Simulation summary

Within optB86b-vdW, orthorhombic Mg2CdSe2Te (Cmc2_1) is found to have a hole conductivity effective mass (directional harmonic mean) of 0.445 mₑ. monoclinic SrH2PbO2BrCl (Cm) was studied in MACE-MPA-0+D3(BJ) (machine-learned potential), where its K0 equals 32 GPa. Within SevenNet-0 (machine-learned potential), LiSrCuF6 (P312) (+1.5% uniaxial strain along [1-100]) is found to have an average volume per atom of 13.7 Å^3/atom. Within DFT-PBEsol, tetragonal ordered Sn0.2Si0.8C (I-4) is found to have a lowest optical phonon frequency at Γ (imaginary shown as negative) of 224.6 1/cm, an average high-frequency dielectric constant of 7.801, an average lattice thermal conductivity at room temperature of 115.9 W/mK, a κL (⊥ c, 300 K) of 115.9 W/mK, a κph ∥ c at room temperature of 116.0 W/mK and an average κL at room temperature (isotopically pure) of 132.8 W/mK. In experiments on YInO3 (P63cm), the highest zone-centre phonon is 611 cm⁻¹ (powder, 295 K, Raman). Within DFT-r2SCAN, orthorhombic perovskite yttrium indate (remark: without LO-TO splitting) is found to have a top zone-centre optical mode of 630 1/cm. Within HISS, monoclinic Mo2WRu3Ni6 (C2/m) is found to have a density of states within about 0.4 eV of the Fermi energy of 0.492 states/eV per atom. rhombohedral Co2NiGe2 (R3m) (under uniaxial strain of +1.6% in the [11-20] direction) was studied in DFT-PBEsol (remark: without LO-TO splitting), where its top zone-centre optical mode equals 278 1/cm. As measured, CrTe2 (P-3m1) has a saturation moment per atom of 0.5667 μB. Within DFT-HSE06, 1T-CrTe2 (P-3m1) is found to have a net magnetic moment μ of 0.90 μB/atom. Within DFT-r2SCAN, HfTiMoPd (F-43m) is found to have a density of 10.70 g cm⁻³, a nearest-neighbor distance averaged over all atoms of 2.786 Å, a lattice parameter a of 6.433 Å and a ⟨d⟩ from the Pd site to its 8 NNs of 2.786 Å. Zr2V3Ir (R-3m) was studied in r2SCAN+rVV10, where its formation energy from the elements equals -0.48 eV atom⁻¹. Within DFT-r2SCAN, Cd2SSe (P-4m2) (+4.5% biaxial strain in the (110) plane) is found to have a lattice parameter a of 4.203 Å, a unit-cell edge length c of 6.277 Å, a density of 5.064 g cm⁻³, a nearest-neighbor distance averaged over all atoms of 2.603 Å, a shortest Cd–neighbor distance in the first coordination shell of 2.582 Å and a distance from cadmium to the furthest atom in its first coordination sphere of 2.665 Å. Si7C (P-4m2) (-0.8% biaxial strain in the (110) plane) was studied in DFT-PBEsol (remark: without LO-TO splitting), where its top zone-centre optical mode equals 570 1/cm.